PBE run on InGaPAs (R3m) finished: elastic tensor component C33 = 121.9 GPa, elastic tensor component C44 = 30.78 GPa
r2SCAN run on Pb2SnTiO6 (P4/mmm) finished: calculated band gap = 2.17 eV
LDA run on TiS2, two-dimensional crystal, on the lattice of TiSe2 finished: frequency of the lowest Γ-point optical mode (negative values denote imaginary frequencies) = 86.12 1/cm
PET-OMAD-S (machine-learned potential) run on AlY2N3 (No. 12) finished: ΔHf = -1.43 eV atom⁻¹
r2SCAN run on NiCo2Si6 (No. 63) finished: mean density of states in a window of roughly ±0.4 eV centred on EF = 0.243 states/eV per atom
PBE run on Al5PtTi2 (No. 3) finished: cell volume per atom = 15.9 Å³ per atom
LDA run on B12PbSn (No. 123) (remark: doubtful) finished: orientationally averaged effective hole mass (harmonic average) = 0.414 m_0
optB88-vdW run on Ta2LiAgS6 (No. 65) finished: cell volume per atom = 20.1 Å³ per atom
optB88-vdW run on Sn4S2SeTe (No. 6) finished: bulk modulus B0 = 24 GPa
PBEsol run on SnSrO2 (No. 99) (remark: doubtful) finished: orientationally averaged effective hole mass (harmonic average) = 0.654 m_0
rev-vdW-DF2 run on Ge2Bi2Te5 (No. 160), +2% biaxial strain in the (0001) plane, other dimensions held finished: calculated band gap = 0.27 eV
PBEsol run on Mn2BaAs2 (No. 139), +1% biaxial strain in the (001) plane finished: out-of-plane strain normal to (001) = -0.951 %
r2SCAN run on MnFeNi4O8 (F-43m) finished: maximum site-projected spin moment = 3.960 μB
PBE+D3(BJ) run on GaAlP2 (P3m1), +0.5% uniaxial strain along [0001] finished: conduction-band effective mass = 0.29 m_0
LDA run on Mo4SSe6Te (No. 6) (remark: doubtful: it includes the strain energy of another functional's geometry) finished: ΔHf = -0.71 eV atom⁻¹
PET-OMAD-S (machine-learned potential) run on pyrite-type ZnSe2 finished: bulk modulus B0 = 63 GPa
WC run on Ti3C2 (No. 160), +3% biaxial strain in the (0001) plane finished: mean density of states in a window of roughly ±0.2 eV centred on EF = 0.452 states/eV per atom
PW91 run on MnPd2Sb (P4/mmm), spins alternating (110) planes finished: magnetization M = 0.00 μB per atom; vs observed: MnPd2Sb (L2_1 Heusler, Fm-3m): saturation moment per atom = 1.1 μB
PBE run on Mo4Nb2WNi (No. 123), +1% biaxial strain in the (001) plane finished: cell parameter a = 4.530 Å, lattice constant c = 6.245 Å, volumetric mass density = 10.52 g/cm³, mean distance to the closest neighbouring atom = 2.748 Å, minimum distance from W to its nearest neighbors = 2.746 Å, maximum distance from W to its first-shell neighbors = 2.746 Å
EAM (force field) run on Ag finished: GH = 36.66 GPa, polycrystalline Young's modulus (Hill) = 98.41 GPa, elastic tensor component C11 = 129.2 GPa, elastic tensor component C12 = 91.32 GPa, elastic tensor component C44 = 56.92 GPa, isotropic Poisson ratio (VRH) = 0.342; vs observed: shear modulus = 29 GPa (fcc), Young's modulus = 79 GPa (polycrystal, 291 K, worked, static or longitudinal vibrations), C11 = 124 GPa (single crystal, 300 K), C12 = 90.7 GPa (single crystal), C44 = 46.1 GPa (fcc, 298 K), Poisson's ratio = 0.37 (polycrystal, 295 K)
HSE06 run on ferroelectric NbLiO3 (No. 161) finished: calculated band gap = 4.87 eV; vs observed: optical gap = 3.8 eV (single crystal, approximate, absorption edge at 330 nm)
PBE run on HgCdSeTe (No. 160), +3% biaxial strain in the (0001) plane, other dimensions held (remark: without LO-TO splitting) finished: highest phonon wavenumber at q = 0 (without LO–TO splitting) = 138 1/cm
r2SCAN run on AlHgEu2 (No. 225) (remark: doubtful) finished: mean density of states in a window of roughly ±0.2 eV centred on EF = 1.476 states/eV per atom, spin polarisation in the vicinity of the Fermi level = 56.84 %
PET-OMat-S (machine-learned potential) run on NiCoFe2B2 (No. 42), +0.75% biaxial strain in the (001) plane finished: energy difference ΔE with respect to the unstrained lattice = 1.242 meV per atom, mean biaxial stress (tension positive) = 2.987 GPa